Compound, Symmetry, System, Theory, Remark, Highest optical phonon frequency at Γ [1/cm], experiment
zinc-blende CuCl, F-43m, -1.5% biaxial strain in the (110) plane, DFT (PBE), without LO-TO splitting, 149, "unstrained CuCl (F-43m): highest zone-centre phonon = 166 cm⁻¹ (4.2 K, inelastic neutron scattering)"
In6P3As2Sb, P3m1, -, MACE-MPA-0+D3(BJ) (machine-learned potential), without LO-TO splitting, 320, -
Al2NP, P3m1, -, optB86b-vdW, without LO-TO splitting, 638, -
GeBi2Te4, -, "sheet, +1.6% biaxial strain in its plane", DFT-LDA, without LO-TO splitting, 176, -
CuAu-ordered GaAlAs2, -, -, DFT (PBEsol), without LO-TO splitting, 367, -
GeMoCSn, Pmm2, -, PET-OMat-S (machine-learned potential), without LO-TO splitting, 586, -
In2Al3N2As3, R3m, -, MACE-MPA-0 (machine-learned potential), without LO-TO splitting, 671, -
HfZrO4 (HZO), P-4m2, P = 4 GPa, DFT (PBE), without LO-TO splitting, 653, -
yttrium scandium aluminum nitride (Y2Sc4AlN7), Imm2, -, PET-OMAD-S (machine-learned potential), without LO-TO splitting, 677, -
Cd3P2, P-3m1, -, PET-MAD-S 1.6 (machine-learned potential), without LO-TO splitting, 247, -
ZrTiO4, Pmma, -1.5% biaxial strain in the (001) plane, DFT (PBEsol), without LO-TO splitting, 706, "unstrained ZrTiO4 (alloy, Pbcn): highest zone-centre phonon = 799 cm⁻¹ (Raman spectroscopy)"
Co3Cu intermetallic, P-6m2, -, EAM (force field), without LO-TO splitting, 310, -
Pb3Sb, Pm, -, DFT (PBEsol), without LO-TO splitting, 77, -
cubic barium titanate, Pm-3m, (001) in-plane biaxial strain of +2%, rigid-ion Morse (force field), without LO-TO splitting, 645, "unstrained BaTiO3 (P4mm): highest zone-centre phonon = 515 cm⁻¹ (single crystal, Raman)"
1T-platinum disulfide, -, -, DFT-LDA, without LO-TO splitting, 339, "PtS2 (P-3m1): highest zone-centre phonon = 343 cm⁻¹ (film, Raman)"
cesium rubidium calcium chloride (CsRbCa2Cl6), P4/mmm, -, PET-OMat-S (machine-learned potential), without LO-TO splitting, 250, -
ScYAl2O6, Imm2, -, DFT (r2SCAN), without LO-TO splitting, 777, -
InB3P4, P-43m, -, DFT (PBEsol), without LO-TO splitting, 644, -
WMoS2Se2, Cm, "[010], [001] shear strain component = +3.6%", r2SCAN+D3(BJ), without LO-TO splitting, 436, -
InAlAsSb, Pmm2, (001) in-plane biaxial strain of -1%, PET-MAD-S 1.6 (machine-learned potential), without LO-TO splitting, 332, -
VRuN2, P-6, -, MACE-MPA-0 (machine-learned potential), without LO-TO splitting, 447, -
BaAgTeF, P4/nmm, -, DFT-LDA, without LO-TO splitting, 248, -
Co2PtNi2 intermetallic, R-3m, -, EAM (force field), without LO-TO splitting, 301, -
indium gallium antimonide (In2GaSb3), P3m1, -, PET-OMat-S (machine-learned potential), without LO-TO splitting, 191, -